Computed values

crystal  space group  case  theory  remark  result  expt.
In$_{3}$GaAs$_{4}$  R3m, no. 160  -  HSE06+D3(BJ)-ATM  -  theoretical lowest direct band-gap energy E$_{dir}$ 0.349 eV  In0.75Ga0.25As (alloy, F-43m): band gap 0.57 eV (12 K, band-to-band photoluminescence peak)
Ge$_{5}$Si$_{3}$  P3m1, no. 156  at 1.5 GPa  GFN1-xTB (tight binding)  -  atomic volume 23.0 Å^3/atom  -
GeSb$_{2}$S$_{4}$  R3m, no. 160  +0.5% uniaxial deformation along [0001]  r2SCAN+rVV10  doubtful: the gap is so narrow that the bands may be inverted  directional harmonic mean hole mass ⟨1/m$_{h}$*⟩⁻¹ 1.413 mₑ  -
Rb$_{2}$O$_{6}$IBr  R3m, no. 160  -  PBEsol  -  theoretical energy gap 3.15 eV  -
SnSi$_{5}$C$_{6}$  P3m1, no. 156  -  GFN1-xTB (tight binding)  -  bulk modulus B$_{0}$ 201 GPa  -
VPtS$_{2}$Se$_{2}$  -  sheet  r2SCAN+rVV10  -  net spin moment 0.17 μB/atom  -
La$_{3}$Ta$_{2}$N$_{3}$O$_{4}$  I$\bar{4}$m2, no. 119  ε = -2.25% along [110], all other strain components zero  r2SCAN  -  average nearest-neighbor distance ⟨d$_{NN}$⟩ 2.159 Å; shortest O–neighbor distance in the first coordination shell 2.005 Å; longest O bond length in the first coordination shell 2.320 Å  -
CaAl$_{2}$HfO$_{6}$  Imm2, no. 44  -  revPBE  doubtful: it includes the strain energy of another functional's geometry  ΔE$_{f}$ -2.99 eV atom⁻¹  -
zinc-blende SiGe  F$\bar{4}$3m, no. 216  -  PBEsol  -  theoretical energy gap 0.46 eV  Si0.5Ge0.5 (alloy, amorphous): optical gap 1.45 eV (film, hydrogenated a-Si,Ge:H, about 50 at.% Ge, glow discharge, Tauc plot)
CsW2S6  Fd-3m  -  PET-MAD-S 1.6 (machine-learned potential)  -  atomic volume 27.0 Å^3/atom  -
MgTl2FeF6  Cmmm  -  r2SCAN  -  net spin moment 0.40 μB/atom  -
Mg3ZnO4  Pm-3m  +1.6% biaxial strain in the (001) plane  PBEsol  -  ε$_{∞}$ (isotropic average) 3.874  -